* Al$_2$InN$_3$ [Imm2, No. 44], +0.5% biaxial strain in the (010) plane: HSEsol calculated smallest direct gap 2.943 eV
* MgSiO3 post-perovskite [Cmcm]: HISS calculated smallest direct gap 8.638 eV; vs expt.: MgSiO3 (enstatite, Pbca): band gap = 8.8 eV (300 K, normal-incidence specular reflectance)
* SSeZr [P3m1, No. 156], +3% biaxial strain in the (0001) plane, other dimensions held: r2SCAN+D3(BJ) calculated smallest direct gap 1.470 eV
* ClI$_2$Li$_3$ [Imm2, No. 44], -1.5% biaxial strain in the (001) plane: HSE12s calculated smallest direct gap 5.239 eV
* CuBS2 [I-42d], +2.25% biaxial strain in the (100) plane: PBEsol+D3(BJ) calculated smallest direct gap 1.964 eV; vs expt.: CuBS2 (I-42d): optical gap = 3.61 eV (at an unstated temperature, by diffuse reflectance, on a powder)
* As$_2$Ba$_2$OSr$_2$ [I4/mmm, No. 139]: r2SCAN0 calculated smallest direct gap 2.121 eV
* chalcopyrite GeP$_2$Zn, -1% biaxial strain in the (110) plane: HSEsol+SOC calculated smallest direct gap 1.775 eV, energy relative to the unstrained structure 2.395 meV/atom, avg. in-plane stress (+ = tension) -1.979 GPa; vs expt.: unstrained GeP2Zn (chalcopyrite, I-42d): smallest direct gap = 2.34 eV (298 K, at Gamma)
* PbCd3S4 [Cm], +3% biaxial strain in the (100) plane, other dimensions held: r2SCANh calculated smallest direct gap 2.516 eV